Q: What does DFT-PBEsol give for ZnGeO₃ ilmenite (sheared by +1.5% between the [0001] and [11̄00] axes) (remark: doubtful)?
A: The hole mass (harmonic mean over directions) is 2.071 m_e.

Task: estimate the SCAN result for CeCu₂Si₂ (I4/mmm).
Answer: volume 15.8 Å³ per atom
Experiment gives CeCu2Si2 (I4/mmm) a volume of 16.59 Å³/atom (198 K, diffraction).